Within DFT-r2SCAN, thortveitite-type In2Ge2O7 (space group C2/m) (+3% shear strain between [001] and [010]) is found to have a conduction-band effective mass of 0.26 m0. Within DFT-r2SCAN, TcPt3O6 (space group Cmmm) (+3% equibiaxial strain in (010)) is found to have a cell length a of 6.946 Å, a lattice constant b of 9.559 Å, a length of lattice vector c of 3.529 Å, a calculated density of 11.04 g/cm3, a nearest-neighbor distance averaged over all atoms of 2.038 Å and a d_min(O–first shell) of 1.999 Å. Within DFT-PBEsol, BeCd3S4 (space group P-43m) is found to have a Poisson's ratio νH in the Hill approximation of 0.342, a vL (polycrystal) of 4.720 km s⁻¹, an aggregate shear-wave velocity VS of 2.312 km s⁻¹ and a ΘD (elastic) of 277.4 K. ordered TaW0.2Mo0.8 (space group P4/mmm) was studied in MACE-MPA-0 (machine-learned potential), where its V/N equals 16.9 Å³/atom. C16H10HgN4O2 (space group P-1) (at 1 GPa) was studied in rVV10, where its calculated direct gap Eg,dir equals 1.658 eV. SrBiFeNbO6 (space group R3) was studied in DFT-PBEsol, where its maximum spin magnetic moment on a single atom equals 3.476 μ_B. Within PBEsol+DMFT, ordered Sc2MnFeSi1.5Ge0.5 (space group Pm) (+1.5% equibiaxial strain in (010)) is found to have a largest long-lived d-shell local moment in the paramagnetic state of 2.858 μ_B and a largest instantaneous d-electron local moment of 3.206 μ_B. C6H4BrNO3 (space group P21/c) (under 2 GPa pressure) was studied in HSE06+D3, where its V/N equals 10.8 Å³/atom. When C6H4BrNO3 (P21/c) at ambient pressure is measured, the volume is 12.58 Å³/atom (293 K, diffraction).